Calculated properties

Al4As2PSb (Pm) by GW (G0W0 from PBE) → computed band gap 1.39 eV
rammelsbergite (nickel diarsenide), (001) slab, 3.6-Å-thick slab by GGA-PBEsol → computed band gap 0.00 eV; vs measured: bulk NiAs2 (β, rammelsbergite, marcasite type, Pnnm): band gap 0.05 eV (ceramic, approximate thermal gap from 400-500 K data, sintered sample, resistivity versus temperature)
SnGeSe2 (P21/m), sheet, 1 layer by DFT-LDA → computed band gap 0.80 eV
omega-phase titanium by LDA (VWN) → computed band gap 0.00 eV; vs measured: Ti (P63/mmc): band gap 0 eV (a metal, no gap)
TaSTe (R3m) by r²SCAN+rVV10 → computed band gap 0.00 eV
InGaSeTe (R3m), two-dimensional (2D) nanosheet, layer count 3 by HSE06@PBE → computed band gap 0.73 eV
alpha-cristobalite GeO2 (P41212), (001) surface, 11.0 Å film by GGA-PBE → computed band gap 2.06 eV; vs measured: bulk GeO2 (amorphous): optical gap 5.63 eV
WPdSi (Pnma), (010) surface, 7.3 Å film by GGA-PBE → computed band gap 0.00 eV